According to r2SCAN, hexagonal Cu-Fe compound CuFe in P-6m2, #187 (-1% isotropic strain within the (10-10) plane) has a magnetization M of 1.39 μ_B/atom. Experiment gives unstrained CuFe (alloy, Fm-3m) a saturation moment per atom of 1.162 μB (0 K, saturation magnetization). At the rSCAN level, cubic indium gallium phosphide (In3GaP4) in P-43m, #215 shows a calculated direct gap E_g,dir of 1.200 eV. As measured, In0.75Ga0.25P (P63mc) has a band gap of 1.6 eV (nanostructure, 10 K, photoluminescence assigned to band-to-band emission).